First-principles data

Formula, Symmetry, measured, Functional, Result
BaCoAgP, P4/nmm, -, DFT-r2SCAN, largest spin moment within a sphere 0.65 μB
ZnMnAs2O7, P21/c, -, r2SCAN+U, largest spin moment within a sphere 4.21 μB; mean spin splitting in the top 1 eV of filled states 0.005 eV; mean spin splitting in the bottom 1 eV of empty states 0.004 eV
RuRh4Pt7, P-3m1, -, DFT-r2SCAN, largest spin moment within a sphere 0.40 μB
ScCr6GaGe5, Pm, -, DFT-r2SCAN, largest spin moment within a sphere 2.69 μB; best other order less best altermagnet -67 meV per magnetic atom
Fr2CoO3, Cmcm, -, r2SCAN+U, largest spin moment within a sphere 2.84 μB
MnSn2I6, P-31m, -, r2SCAN+U+rVV10, largest spin moment within a sphere 4.64 μB
WCo2Rh, Cmcm, -, DFT-r2SCAN, largest spin moment within a sphere 1.32 μB
NaLi2Cu2O4, C2/m, -, DFT-r2SCAN, largest spin moment within a sphere 0.61 μB
CsFeBr4, Pnma, -, r2SCAN+U+rVV10, largest spin moment within a sphere 3.89 μB; best other order less best altermagnet -1.4 meV per magnetic atom
BaFeIrP2, I-4m2, -, DFT-r2SCAN, largest spin moment within a sphere 2.25 μB
Na3Cu(AsO4)(CO3), P21/m, -, r2SCAN+U, largest spin moment within a sphere 0.73 μB
Cs2Gd4Cu4S9, C2/m, -, DFT-r2SCAN, largest spin moment within a sphere 6.96 μB
Sr2LuRuO6 double perovskite, -, "ordered moment 2.1 μB (for Ru, by neutron diffraction)", DFT-r2SCAN, largest spin moment within a sphere 1.58 μB; mean spin splitting in the top 1 eV of filled states 0.016 eV; mean spin splitting in the bottom 1 eV of empty states 0.007 eV; best other order less best altermagnet -1.2 meV per magnetic atom
Y4Co3Zn, Pmm2, -, DFT-r2SCAN, largest spin moment within a sphere 1.59 μB
AgInF5, Immm, -, DFT-r2SCAN, largest spin moment within a sphere 0.56 μB
Sc8Fe2Zn, Imm2, -, DFT-r2SCAN, largest spin moment within a sphere 2.37 μB; best other order less best altermagnet -13 meV per magnetic atom
Ti3NiGa2, P4/mmm, -, DFT-r2SCAN, largest spin moment within a sphere 0.47 μB
CaMgCrO4F, C2/c, -, r2SCAN+U, largest spin moment within a sphere 0.78 μB
Ag2MnSnS4, I-42m, -, DFT-r2SCAN, largest spin moment within a sphere 4.20 μB
ThCr2Si2-type CeIr2Si2, -, -, DFT-r2SCAN, largest spin moment within a sphere 0.76 μB
Sr3CuMnO6, C2/c, -, r2SCAN+U, largest spin moment within a sphere 2.62 μB; mean spin splitting in the top 1 eV of filled states 0.021 eV; mean spin splitting in the bottom 1 eV of empty states 0.027 eV; best other order less best altermagnet 0.2 meV per magnetic atom
CoMnGaO4, P4122, -, r2SCAN+U, largest spin moment within a sphere 3.98 μB; best other order less best altermagnet -9.6 meV per magnetic atom
Cr2Pd6Au, Fmmm, -, DFT-r2SCAN, largest spin moment within a sphere 3.28 μB
ScPuO3, Pnma, -, r2SCAN+U, largest spin moment within a sphere 4.38 μB; best other order less best altermagnet -1.3 meV per magnetic atom